Pu2C3-type C₃Th₂ was studied in DFT-r2SCAN, where its resistivity at 300 K equals 128.2 μΩ cm.
Within DFT-r2SCAN, Ag₃InZn (P1̄) is found to have a resistivity at 300 K of 9.1 μΩ cm.
GaOSc₃ (Pm3̄m) was studied in DFT-PBEsol, where its resistivity at 300 K equals 26.4 μΩ cm.
HfTiN2 (P4/mmm) was studied in DFT-r2SCAN, where its resistivity at 300 K equals 23.1 μΩ cm.
Within DFT-r2SCAN, Mo4N3 (Imm2) is found to have a resistivity at 300 K of 50.0 μΩ cm.
alpha-ThSi2-type LaSi₂ was studied in DFT-PBEsol, where its resistivity at 300 K equals 20.1 μΩ cm. In experiments on LaSi2 (I41/amd), the resistivity is 273 μΩ cm (tetragonal, ThSi2 type).
Within DFT-PBEsol, Al₃CaCu₂ (P6/mmm) is found to have a resistivity at 300 K of 9.2 μΩ cm.
NbPRh (Pnma) was studied in DFT-PBEsol, where its resistivity at 300 K equals 143.1 μΩ cm.
Al₉Ca₂Ir₃ (Cmcm) was studied in DFT-r2SCAN, where its resistivity at 300 K equals 34.8 μΩ cm.
Within DFT-r2SCAN, CSZr₂ MAX phase is found to have a resistivity at 300 K of 16.1 μΩ cm. Experimentally, it has a resistivity of 176 μΩ cm (211 MAX phase, hexagonal, ceramic, 99.2% dense, 293.15 K, four-probe).
Within DFT-PBEsol, CoSi₂Y (Cmcm) is found to have a resistivity at 300 K of 24.0 μΩ cm.
HfSiV (P4/nmm) was studied in DFT-r2SCAN, where its resistivity at 300 K equals 15.2 μΩ cm.
GeN₂Sc₃ (P6₃/mmc) was studied in DFT-r2SCAN, where its resistivity at 300 K equals 33.1 μΩ cm.
Within DFT-r2SCAN, Nb₂S (P4/nmm) is found to have a resistivity at 300 K of 64.6 μΩ cm.